DFT results

PBE gives zinc germanium diarsenide (ZnGeAs2) (P-4m2) an atomic volume of 23.8 A^3/atom. Experimentally, ZnGeAs2 (I-42d) has a volume of 22.40 Å³/atom (diffraction).
Stillinger-Weber (force field) gives mercury zinc selenide (HgZnSe2) (P3m1) (ε_biax = -0.8% in the (0001) plane) an atomic volume of 25.1 A^3/atom.
PBEsol gives gold (Au) (at a pressure of 4 GPa) a lattice constant a of 4.053 Å, a theoretical density of 19.65 g/cm^3, an avg. NN distance r_NN of 2.866 Å, a shortest Au nearest-neighbour distance of 2.866 Å, a distance from Au to its farthest first-shell neighbor of 2.866 Å and a relative volume variation of -2.109 %. When Au (fcc, Fm-3m) at ambient pressure is measured, a = 4.08 Å. When Au (native gold, Fm-3m) at ambient pressure is measured, the density is 19.3 g/cm³.
PBEsol gives ScYAlN3 (P3m1) (remark: without LO-TO splitting) a highest-frequency Γ mode without LO–TO splitting of 659 cm-1.
revTPSS predicts that KSn4P3O12 (R3c) (+2.4% biaxial strain in the (0001) plane) (remark: doubtful: the cells may differ in a second way, such as a distortion that only some of them made, so their differences needn't come from the stated change) has a calculated E_g of 4.02 eV.
rev-vdW-DF2 gives InBN2 (P-6m2) a mean density of states in a window of roughly ±0.2 eV centred on E_F of 0.117 states/eV per atom.
rev-vdW-DF2 predicts that SbB7N8 (Amm2) has an atomic volume of 10.1 A^3/atom.
PBE gives Ru2Co3Zn5 intermetallic (P-6m2) a mean density of states in a window of roughly ±0.2 eV centred on E_F of 0.765 states/eV per atom, a spin polarization near E_F of -13.73 % and a largest local spin magnetic moment μ_spin of 1.101 μB.
optB88-vdW gives tantalum monophosphide (TaP) (P-6m2) (in the unit cell of MoP) a mean density of states in a window of roughly ±0.2 eV centred on E_F of 0.155 states/eV per atom, an average Fermi velocity of 4.355 10⁵ m/s, a G_VRH of 148.0 GPa, a Young's modulus (Voigt–Reuss–Hill average) of 377.1 GPa, a single-crystal elastic constant C11 of 368.9 GPa and a single-crystal elastic constant C12 of 183.3 GPa.
PBEsol gives Au3CuIn2 intermetallic (P-6m2) (at a pressure of 12 GPa) a mean density of states in a window of roughly ±0.2 eV centred on E_F of 0.185 states/eV per atom.
PBEsol gives Fe3CoNi (Fmm2) an atomic volume of 10.9 A^3/atom.
PBE+D3(BJ) predicts that Sb2S3 (R-3m) (-1% biaxial strain in the (0001) plane) has an atomic volume of 23.4 A^3/atom. Experiment gives unstrained Sb2S3 (Pnma) a volume of 24.30 Å³/atom (diffraction).
PBE+D3(BJ) predicts that Sn3S4Se2 (P-3m1) (P-3m1 ordering, 17% unlike pairs) has a formation energy of -0.49 eV/atom.
PBE gives rock-salt manganous sulfide (remark: not the ground state) a net magnetic moment μ of 2.23 μ_B/atom.
PBE gives ZrTi4N5 (I4/m) a calculated E_g of 0.00 eV.
PBE+D3 gives BiAuH2F2 (R3m) (remark: without LO-TO splitting) a highest-frequency Γ mode without LO–TO splitting of 1035 cm-1.
PBE gives YInGa2N4 (Cm) an atomic volume of 12.3 A^3/atom.
r2SCAN predicts that cesium cobalt fluoride (CsCo2F7) (Cmmm) has a net magnetic moment μ of 0.00 μ_B/atom.
rVV10 predicts that hafnium titanium nitride (Hf3TiN4) (Imm2) (remark: doubtful: it includes the strain energy of another functional's geometry) has a formation energy of -1.70 eV/atom.
PBEsol predicts that potassium cadmium antimonide (KCdSb) (P63mc) (in the unit cell of KZnSb) has an avg. NN distance r_NN of 2.938 Å and a mean bond length between the Cd site and its 3 nearest neighbours of 2.658 Å.
PBE gives a free-standing 2D crystal of Ge2SbAlS5 (in-plane ε_xx = ε_yy = -1.6%) a strain energy E_s of 4.529 meV atom⁻¹ and a mean in-plane 2D stress (positive = tensile) of -3.428 N/m.
GLLB-SC gives Pb3S2Se (I4/mmm) a calculated E_g of 1.13 eV.
PBE gives copper silver sulfide (AgCuS) (Cmcm) (ε_biax = -1.5% in the (001) plane) a strain energy E_s of 4.088 meV atom⁻¹ and an average in-plane normal stress (+ tensile, − compressive) of -2.246 GPa.
MACE-MPA-0 (machine-learned potential) gives NbP (P63/mmc) (started as wurtzite) a formation energy of -0.56 eV/atom.
PBEsol predicts that B-diniobium pentoxide has a shortest O nearest-neighbour distance of 1.806 Å and a distance from O to its farthest first-shell neighbor of 2.197 Å.
PBEsol predicts that GeSi3O8 (C2) has a lattice constant a of 7.115 Å, a lattice parameter b of 7.110 Å, a c of 7.011 Å, a theoretical density of 2.668 g/cm^3, an avg. NN distance r_NN of 1.633 Å and a β (conventional cell) of 90.26 deg.
WC gives tantalum niobium carbide (Ta3NbC2) (Cm) a mean density of states in a window of roughly ±0.4 eV centred on E_F of 0.332 states/eV per atom.
SevenNet-l3i5 (machine-learned potential) gives Zr3Si5C8 (P3m1) an atomic volume of 12.8 A^3/atom.
PBEsol predicts that L11 PtPd (R-3m) (ε_biax = -3% in the (0001) plane) has a lattice constant a of 2.664 Å, a c of 13.97 Å, a theoretical density of 17.49 g/cm^3, an avg. NN distance r_NN of 2.664 Å, a shortest Pt nearest-neighbour distance of 2.664 Å and a distance from Pt to its farthest first-shell neighbor of 2.791 Å.
HSE06@PBE gives Sr2GaTaO6 (Fm-3m) (+3% biaxial strain in the (110) plane, other dimensions held) a calculated E_g of 5.63 eV.
PBE gives LaPt5 intermetallic (P6/mmm) (strained +3.6% in shear between [1-100] and [11-20]) (remark: doubtful) a mean density of states in a window of roughly ±0.2 eV centred on E_F of 0.744 states/eV per atom.
PW91 gives CaSrSn2O6 (P4/mmm) an atomic volume of 13.5 A^3/atom.